[DFT (PBEsol)] Sn2InCu (space group P-3m1, #164): E_form = -0.01 eV per atom
[PET-OMAD-S+D3(BJ) (machine-learned potential)] ordered Ga0.5Al0.5N (space group P-4m2, #115): bulk modulus K = 195 GPa
[WC] rutile germanium dioxide (space group P42/mnm, #136), -1.6% uniaxial strain along [100]: mean atomic volume = 9.6 Å³/atom; vs experiment: unstrained GeO2 (P42/mnm): volume = 9.22 Å³/atom (diffraction)
[DFT (PBE)] TiSc2BaO6 (space group R32, #155): calculated minimum direct energy gap = 2.297 eV